According to PET-OMAD-S (machine-learned potential), Sr$_6$TiO$_8$ in Fm$\bar{3}$m, No. 225 (remark: without LO-TO splitting) has a top zone-centre optical mode of 574 cm⁻¹.
At the DFT (LDA) level, zinc-blende BeSe in F-43m shows an average volume per atom of 16.5 A^3/atom.
At the rev-vdW-DF2 level, r-BN in R3m, No. 160 (+2% [11$\bar{2}$0] uniaxial strain) shows an average volume per atom of 9.0 A^3/atom. Measurements on unstrained BN (F-43m) find a volume of 5.91 Å³/atom (diffraction).
According to PBEsol+D3(BJ), MgBr$_2$ in R$\bar{3}$m, No. 166 has an average volume per atom of 24.9 A^3/atom.